DFT results

| Formula | Symmetry | System | Functional | Remark | Calculated E_g (direct) [eV] | experiment |
|---|---|---|---|---|---|---|
| orthorhombic GaAlN2 | Pmc21, no. 26 | (001)-plane biaxial strain: -3%, cell clamped out of plane | HLE17 | - | 3.915 | - |
| wurtzite GaP | P63mc, no. 186 | under an applied pressure of 1.5 GPa | GW (G0W0@PBE) | - | 2.080 | GaP (P63mc): band gap = 2.19 eV (nanostructure, film, 10 K, photoluminescence excitation) |
| tetragonal La2O2Se | I4/mmm, no. 139 | (001) biaxial strain, ε = +0.5% | DD-RSH-CAM | - | 3.943 | - |
| hexagonal BaCdOSe | P63mc, no. 186 | - | HSE06 | - | 2.623 | - |
| monoclinic Ge2O3 | P21/c, no. 14 | - | ωB97X | - | 8.053 | - |
| rhombohedral CsIO3 | R3m, no. 160 | - | HSE06 | - | 4.547 | band gap = 4.2 eV (powder) |
| orthorhombic CdHgSTe | Pmm2, no. 25 | (001)-plane biaxial strain: +1.6%, cell clamped out of plane | r²SCAN | doubtful: the gap is so narrow that the bands may be crossed or inverted | 0.041 | - |
| cubic Ba6TiO8 | Fm-3m, no. 225 | - | PBEsol | - | 2.190 | - |
| rhombohedral SiGe3 | R3m, no. 160 | - | HSE06 | - | 1.073 | - |
| AlAsS4 | I-4 | - | HSE06 | - | 3.031 | - |
| trigonal SrMg2AsBi | P3m1, no. 156 | lattice parameters set to CaMg2AsBi values | HSE06 | - | 1.392 | - |
| monoclinic CsVBr6 | C2/m, no. 12 | lattice parameters set to CsVCl6 values | HSE06 | doubtful | 1.200 | - |